{"formula": "alpha-TiAu", "xc": "r2SCAN", "formation energy from the elements [eV atom⁻¹]": -0.48}
{"formula": "orthorhombic In", "sg": "No. 64", "xc": "PET-OMAD-S (machine-learned potential)", "volume [Å^3/atom]": 28.1, "experiment": "In (I4/mmm): volume 26.14 Å³/atom (diffraction)"}
{"formula": "Li", "sg": "Fm-3m", "case": "+2.4% biaxial strain in the (110) plane", "xc": "PBEsol", "remark": "doubtful", "strain energy per atom [meV atom⁻¹]": 1.271}
{"formula": "rhombohedral LaAlO3", "sg": "No. 167", "case": "+0.5% (0001) biaxial strain", "xc": "PBE+D3(BJ)", "strain energy per atom [meV atom⁻¹]": 0.732, "average in-plane stress (σxx + σyy)/2 (tensile > 0) [GPa]": 2.096}